DFT results

According to sX-LDA, an In2BP3(100) slab (No. 119) (3.7 Å thin film) has a computed smallest direct gap of 0.852 eV.
According to r2SCAN, a Fe_{Pt} center (4-fold site) in Sr2IrPt3Al4 (No. 21) (1 out of 9) has a substitution energy of 2.9 eV.
At the HSE06 level, a sheet of Sb2Te3 shows an ionization energy of 5.2 eV.
According to PBEsol, a Zr_{W} center in WTi2VC4 (No. 2) (1 out of 4) has a density of states within about 0.4 eV of the Fermi level of 0.375 states/eV per atom.
At the r2SCAN level, a Mg3MnO4(100) slab (No. 139) (8.5 Å thin film) (remark: not the ground state) shows a largest spin moment on one atom of 4.327 μB.
At the SCAN+rVV10 level, the (010) surface of Ti2W2C3 (C2/m) (7.6 Å film) (remark: doubtful: it includes the strain energy of another functional's geometry) shows a surface energy of 3.7 J/m2.
At the MACE-MPA-0 (machine-learned potential) level, PdNiSn2 (No. 164) shows an elastic constant C44 of 56.36 GPa, a Poisson's ratio (Hill average) of 0.332, a longitudinal speed of sound in a polycrystal of 4.010 km/s, a transverse speed of sound in a polycrystal of 2.010 km/s and an elastic Debye temperature of 250.5 K.
At the WC level, an ordered Rb0.5Li0.5Cl(100) slab (No. 129) (7.1 Å thin film) shows an ionization energy of 6.1 eV.
According to PBEsol, 2H-carborundum (No. 186) has a computed widest gap near the Fermi level of 2.122 eV and a computed gap between filled and empty levels of 2.122 eV. In the lab, SiC (P63mc) shows a band gap of 3.2 eV (2H).
According to WC, Ge substituting for Si (site 4 of 4) in IrPt2PdSi4 (Pm) (25% Ge) has a density of states within about 0.4 eV of the Fermi level of 0.250 states/eV per atom.
According to HSE06+D3, a nanosheet of ordered MoSe1.5Te0.5 (No. 12) (1L) has a cleavage energy of 0.3 J/m2.
At the r2SCAN+D3(BJ) level, Ti substituting for Po in PoI4 (C2/c) (1 in 8) shows a lattice constant a of 13.64 Å, a lattice constant b of 8.537 Å, a lattice constant c of 7.373 Å, a mean distance from the doped site to its 6 nearest neighbours of 2.788 Å and a change in volume per atom of -1.611 %.
According to r2SCAN+rVV10, In substituting for Si in Fe6CSi2 (P-62m) (1 in 6) has a density of states within about 0.4 eV of the Fermi level of 0.446 states/eV per atom, a spin polarisation near the Fermi level of -55.84 %, a net spin moment of the cell of 39.3 μB and a largest spin moment on one atom of 2.514 μB.
According to HSE06, the (11-20) surface of ScZr2Rh4Zn (R-3m) (6.7 Å film) (remark: doubtful: it includes the strain energy of another functional's geometry) has a surface energy of 1.8 J/m2.
At the HSE06 level, In2Al6SnSb7 (No. 5) (close dopant pair) (remark: doubtful: it includes the strain energy of another functional's geometry) shows an interaction energy of the pair (negative for attraction) of -0.062 eV.
According to HSE06, a Li_{Sn} center in α-PbO2-type tin(IV) oxide (1 out of 16) has a computed widest gap near the Fermi level of 1.883 eV, a computed gap between filled and empty levels of 1.883 eV, a net spin moment of the cell of 3 μB and a largest spin moment on one atom of 0.836 μB. In experiments on SnO2 (Pbcn), the band gap is 3.74 eV (film, optical transmission).